Calculated properties

- Li3Ca3Bi2Sb in P-62m, 121Sb Mössbauer spectrum: r2SCAN+rVV10 isomer shift against InSb (Sb) 1.65 mm/s, quadrupole coupling (Sb) 1.08 mm/s, field gradient Vzz (Sb) -2.47 ×10²¹ V/m², field gradient's asymmetry (Sb) 0.00
- CoPt4 in I4/mmm, tetragonal: DFT-r2SCAN volume 14.5 Å³ per atom
- AgCuCdCl4 in Imma, orthorhombic: DFT-HSE06 calculated band gap 2.11 eV
- CaAsSe3 in P21/c, monoclinic: r2SCAN+rVV10 electron density of states mass 2.2 m_e, effective density of conduction states at 300 K 8.3e+19 per cm³, distance to the next conduction band 0.11 eV, hole mass 1.7 m_e, hole density of states mass 3.2 m_e, effective density of valence states at 300 K 1.4e+20 per cm³
- chalcopyrite CuBSe2 in I-42d: r2SCAN shifted to the HSE06 gap calculated onset above band gap 0.64 eV, onset of direct absorption at 10 per μm 3.42 eV, direct absorption at 589 nm 0.00 per μm, efficiency of an ideal solar cell 0.5 μm thick by direct absorption 3.3 %
- Pd2InSi in P21/c, monoclinic: DFT-r2SCAN nearest neighbours (Pd–Si) 2.43 Å, nearest neighbours (Pd–In) 2.73 Å
- Ca2ZnIn in P4/mmm, tetragonal: DFT-r2SCAN width of hyperbolic range 0.00 eV, mean interband ε2 from 800 to 2500 nm 37
- Nb5Ir4Zn in P4/mmm, tetragonal: DFT-r2SCAN resistivity times mean free path along worst axis 14.9 ×10⁻¹⁶ Ω m²
- YMg2 in Fd-3m, cubic: DFT-r2SCAN unscreened plasma energy of free electrons 3.80 eV, lowest plasmon 4.45 eV, width of clear window above plasmon 0.00 eV, plasmonic quality −ε1/ε2 at 633 nm 0.23, sunlight absorbed by an opaque piece 35 %, daylight through a 10 nm film 36 %
- Ca3LaRh in C2/m, monoclinic: DFT-r2SCAN absorption of a small sphere in water (400 to 700 nm) 36 μm²/μm³, absorption of a small sphere in water (700 to 1350 nm) 7.6 μm²/μm³
- Tl2NbCl6 in I4/mmm, tetragonal: r2SCAN+rVV10 electron density of states mass 3.7 m_e, effective density of conduction states at 300 K 1.8e+20 per cm³, distance to the next conduction band of its spin 0.00 eV, hole mass 2.5 m_e, hole density of states mass 3.7 m_e, effective density of valence states at 300 K 1.8e+20 per cm³
- Cs2CdH4 in Pnma: DFT-r2SCAN mean Bader basin volume (Cs) 40.2 Å³, mean Bader basin volume (Cd) 24.6 Å³, mean Bader basin volume (H) 14.9 Å³
- La6N5F in C2/m: DFT-r2SCAN interband ε2 (3 eV) 2.9, interband ε2 (5 eV) 6.7
- LaWN3 in P4/mbm, tetragonal: DFT-HSE06 calculated band gap with spin-orbit coupling 0.00 eV; vs experimental value: LaWN3 (R3c): band gap 1.2 eV (powder)
- Ti2Mo3Si4 in Pnma, orthorhombic: DFT-r2SCAN electrons per atom (filled shells, Ti 3d) 2.9, band centre from the Fermi level (filled shells, Ti 3d) -2.29 eV, electrons per atom (filled shells, Mo 4d) 5.6, band centre from the Fermi level (filled shells, Mo 4d) -3.07 eV, electrons per atom (filled shells, Si 3p) 2.8, band centre from the Fermi level (filled shells, Si 3p) -4.17 eV
- InPu2F8 in Cm, monoclinic: r2SCAN+U electrons per atom (filled shells, In 5s) 1.8, band centre from the Fermi level (filled shells, In 5s) -1.80 eV, electrons per atom (filled shells, In 5p) 0.4, band centre from the Fermi level (filled shells, In 5p) -5.41 eV, electrons per atom (filled shells, Pu 6d) 1.0, band centre from the Fermi level (filled shells, Pu 6d) -6.14 eV
- Y5Ir2Sn in I4/mcm, tetragonal: DFT-r2SCAN states at Fermi level with spin-orbit coupling 0.83 per eV per atom
- C15H12N10O2 in P-1, triclinic: r2SCAN+rVV10 volume 9.7 Å³ per atom
- Ca2Ir2GaGe3 in Cm: DFT-r2SCAN plasma frequency 4.23 eV, rms Fermi velocity 5.85 ×10⁵ m/s, resistivity times mean free path 17.0 ×10⁻¹⁶ Ω m², lowest plasma frequency 3.33 eV, highest plasma frequency 5.55 eV, resistivity times mean free path along best axis 10.5 ×10⁻¹⁶ Ω m²
- ordered MgI1.5Br0.5 in C2/m, monoclinic: r2SCAN+rVV10 volume 32.9 Å³ per atom
- In5Sn in C2/m, monoclinic: DFT-r2SCAN reflectance (450 nm) 86 %, reflectance (550 nm) 84 %, reflectance (633 nm) 83 %, reflectance (650 nm) 82 %
- NiGaS2 in R3m, rhombohedral: DFT-r2SCAN wavelength (dip in reflectance) 470 nm, reflectance (dip in reflectance) 24 %
- BaBiSe3 in P212121, orthorhombic: r2SCAN+rVV10 mean Bader basin volume (Ba) 26.4 Å³, mean Bader basin volume (Bi) 25.4 Å³, mean Bader basin volume (Se) 33.2 Å³
- Ag3Mn(PO4)2 in P-1, triclinic: r2SCAN+U mean Bader charge (Ag) 0.67 e, mean Bader charge (Mn) 1.96 e, mean Bader charge (P) 3.87 e, mean Bader charge (O) -1.46 e
- CaPtRhO6 in P-31c, trigonal: DFT-r2SCAN magnetisation 0.30 T, spin polarisation at Fermi level -99 %
- PbY5Te4 in I4/m: r2SCAN+rVV10 field gradient Vzz (Pb) 7.11 ×10²¹ V/m², field gradient's asymmetry (Pb) 0.00, field gradient Vzz (Te) 1.67 ×10²¹ V/m², field gradient's asymmetry (Te) 0.06
- NaCo2F6 in C2/m: r2SCAN+U electron mass (along a) 9.0 m_e, electron mass (along c) 17 m_e, electron mass (along b) 49 m_e
- MnVBr4 in P2/m, monoclinic: r2SCAN+U+rVV10 quadrupole coupling size (V) 0.151 MHz, highest NQR line (V) 0.031 MHz
- Ca4GaN in Cmcm, orthorhombic: r2SCAN+rVV10 field gradient Vzz (Ga) -4.46 ×10²¹ V/m², field gradient's asymmetry (Ga) 0.61, quadrupole coupling size (Ga) 18.5 MHz, highest NQR line (Ga) 9.79 MHz, field gradient Vzz (N) -0.80 ×10²¹ V/m², field gradient's asymmetry (N) 0.53
- Ba3Rh(BO3)3 in R-3, rhombohedral: DFT-r2SCAN electron mass (in the ab plane) 15 m_e, electron mass (along c) 2.5 m_e
- Rh3Zn2Sb in P-3m1, trigonal: DFT-r2SCAN formation energy -0.48 eV per atom
- Y2IrGa3 in Cm, monoclinic: DFT-r2SCAN mean Bader basin volume (Y) 15.6 Å³, mean Bader basin volume (Ir) 27.4 Å³, mean Bader basin volume (Ga) 19.9 Å³